DFT results

Al3GaN2P2 [P3m1] / r2SCAN / volume 15 Å³ per atom
Sc2In2P3F3 [C2] / r2SCAN / volume 20 Å³ per atom
Al [Pm-3n] / rMS-RPBEl / volume 17 Å³ per atom [experimental value: Al (Fm-3m): volume 16.60 Å³/atom (diffraction)]
Sr3PbO4 [Pm-3m] / TM / volume 17 Å³ per atom
BI3 [P63/m], at 8 GPa / PET-OMat-S+D3(BJ) (machine-learned potential) / volume 26 Å³ per atom
C3S2 [Cmce] / rev-vdW-DF2 / volume 21 Å³ per atom
AlNiO3 [R3c] / r2SCAN / volume 9 Å³ per atom
HfK2PoO6 [Fm-3m] / PBEsol / volume 14 Å³ per atom
Al9NiRu2Ti4 [P4mm], ε_[001] = +3%, uniaxial / r2SCAN / volume 15 Å³ per atom
Rh5NiCu4 [P3m1] / r2SCAN / volume 13 Å³ per atom
AlGa7Te3Se5 [P3m1], at 8 GPa / rev-vdW-DF2 / volume 23 Å³ per atom
Hf3Fe4Sn [R-3m] / r2SCAN+rVV10 / volume 15 Å³ per atom
Ag2ZnS2 [P21/c] / vdW-DF / volume 21 Å³ per atom
Cr2Ti2C3 [R-3m] / r2SCAN (remark: doubtful: a missing or small moment may come from starting with too little spin, or none) / volume 10 Å³ per atom
ZnHg2SnTe4 [R3m] / PET-MAD-S 1.6 (machine-learned potential) / volume 36 Å³ per atom
WNiPb2O6 [C2/m] / PBEsol / volume 12 Å³ per atom
Pb4MgSSe4 [I4/m], ε_biax = -1% in the (001) plane / PET-OMAD-S (machine-learned potential) / volume 26 Å³ per atom
ZnAg2SiTe4 [I-4] / HSE06 / volume 30 Å³ per atom
Al5Zn3Sr2 [P-4m2] / r2SCAN / volume 21 Å³ per atom
Al4InAs4Sb [I-4m2], ε_biax = +2.4% in the (001) plane / MACE-MPA-0 (machine-learned potential) / volume 26 Å³ per atom
CuPt5P [P4/mmm], ε_[100] = -2.4%, uniaxial / LDA / volume 14 Å³ per atom
GeBr4 [I-42m], at 6 GPa / MACE-MPA-0+D3(BJ) (machine-learned potential) / volume 26 Å³ per atom [experimental value: GeBr4 (P21/c) at ambient pressure: volume 34.68 Å³/atom (93 K, diffraction)]
CdSn2Pb3Te6 [C2/m], at 0.5 GPa / HSE06 / volume 32 Å³ per atom
CdLi2GeS3Te [Cm] / HSE06 / volume 23 Å³ per atom